Simulation summary

O$_{4}$SiSn (P2$_{1}$), neutral O self-interstitial (O$_{i}$), 24-atom cell, μ$_{i}$ = μ$_{i}$(pure element); vdW-DF (remark: doubtful: it includes the strain energy of another functional's geometry); formation energy 1.38 eV
monoclinic Mo4 S1 Se1 Te6 (Pm), sheet, layer count 2; PBE+D3(BJ) (remark: doubtful); work function 4.70 eV
GeNiPdSi(100) surface (Pmn2$_{1}$), 5.2 Å thick; PBEsol; work function 4.52 eV
Al$_{2}$CoNi (Pmma), neutral Al-on-Ni antisite (AlNi), calculated in a cell of 32 atoms; PBEsol; density of states within about 0.4 eV of the Fermi level 0.483 states/eV per atom
N$_{2}$TiZr (Pmmn), neutral vacancy on the Ti sublattice (VTi), 32-atom cell, μ$_{i}$ = μ$_{i}$(pure element); PET-OMAD-S (machine-learned potential); formation energy 3.66 eV
Mg4SiGe (R-3m); PET-OMat-S (machine-learned potential); volume 21.7 Å³ per atom
TaZrS4 (P2/m), neutral S vacancy (next to 1 Ta and 2 Zr), 24-atom cell; LDA; density of states within about 0.4 eV of the Fermi level 0.450 states/eV per atom
silica (C222$_{1}$); LDA; lattice constant a 4.912 Å; lattice constant b 8.848 Å; lattice constant c 8.141 Å [lab value: a = 5.034, b = 8.755, c = 8.212 Å (diffraction, on the paper's own axes)]
fluorite-type barium fluoride, substitutional Cs impurity at the Ba site (CsBa), with 25% cesium; PBE; net spin moment of the cell 1 μB; largest spin moment on one atom 0.085 μB
In$_{3}$S$_{2}$Sb$_{3}$Se$_{4}$Te$_{3}$, 2D form; PBEsol (remark: doubtful); electron affinity 5.04 eV
monoclinic LiO$_{2}$Y(010) surface (P2$_{1}$/c), 6.1 Å thick; PBEsol; electron affinity 1.72 eV
B$_{2}$C$_{2}$Y (C2/m), substitutional Cl impurity at the B site (ClB), sublattice concentration 1/12; PBE; substitution energy 5.23 eV
C$_{2}$HgPbTi$_{4}$ (P$\bar{6}$m2), neutral vacancy on the C sublattice (VC), calculated in a cell of 32 atoms; PBEsol; density of states within about 0.4 eV of the Fermi level 0.565 states/eV per atom
CMgNi$_{3}$ (Pm$\bar{3}$m), substitutional S impurity at the C site (SC), sublattice concentration 1/8; PBEsol; substitution energy -0.63 eV
AlGa$_{2}$N$_{4}$Sc (P2/m); PBEsol; static dielectric constant 46.1
WC-type MoN (P-6m2), (11-20) surface, 10.0 Å film; LDA (remark: doubtful: it includes the strain energy of another functional's geometry); surface energy 2.45 J/m²